We ran PBEsol on TiPt5 [Cmmm] (remark: without LO-TO splitting) and found that its highest-frequency Γ mode without LO–TO splitting is 235 cm^-1.
We ran PBEsol on Al5Sb3As2 [Cm] (+2.25% biaxial strain in the (001) plane) (remark: without LO-TO splitting) and found that its highest-frequency Γ mode without LO–TO splitting is 332 cm^-1.
When MgIn2GeN4 [I-42m] (-1.5% biaxial strain in the (100) plane) is calculated with HSE06 (remark: without LO-TO splitting), the highest-frequency Γ mode without LO–TO splitting is 724 cm^-1.
When chalcopyrite zinc germanium diphosphide (+1% biaxial strain in the (110) plane, other dimensions held) is calculated with SevenNet-0 (machine-learned potential) (remark: without LO-TO splitting), the highest-frequency Γ mode without LO–TO splitting is 301 cm^-1. As measured, unstrained ZnGeP2 (I-42d) has a highest zone-centre phonon of 399 cm⁻¹ (optical phonon spectroscopy).
We ran PET-OMat-S (machine-learned potential) on Ni3In [P63/mmc] (+4.5% biaxial strain in the (11-20) plane) (remark: without LO-TO splitting) and found that its highest-frequency Γ mode without LO–TO splitting is 260 cm^-1.
We ran PBEsol on TiNbIr6 [P4/mmm] (remark: without LO-TO splitting) and found that its highest-frequency Γ mode without LO–TO splitting is 271 cm^-1.
When Al5P4As [I-4m2] is calculated with PET-OMAD-S+D3(BJ) (machine-learned potential) (remark: without LO-TO splitting), the highest-frequency Γ mode without LO–TO splitting is 478 cm^-1.
We ran HSE06 on Ga2GeS [I-42d] (at 4 GPa) (remark: without LO-TO splitting) and found that its highest-frequency Γ mode without LO–TO splitting is 316 cm^-1.
We ran rigid-ion Morse (force field) on zirconium orthogermanate (ZrGeO4) [I-4m2] (remark: doubtful: it relaxed to a cell whose proportions differ from the given one's by over 8%; without LO-TO splitting) and found that its highest-frequency Γ mode without LO–TO splitting is 981 cm^-1. Experiment gives ZrGeO4 (I41/a) a highest zone-centre phonon of 802 cm⁻¹ (powder, Raman spectroscopy).
We ran HSE06 on Cd4HgSe5 [R3m] (at 8 GPa) (remark: without LO-TO splitting) and found that its highest-frequency Γ mode without LO–TO splitting is 229 cm^-1.
We ran PBEsol on Mg2CdZn2S5 [I-4m2] (remark: without LO-TO splitting) and found that its highest-frequency Γ mode without LO–TO splitting is 389 cm^-1.
We ran PBEsol on LaTlSe2 [P63/mmc] (remark: without LO-TO splitting) and found that its highest-frequency Γ mode without LO–TO splitting is 185 cm^-1.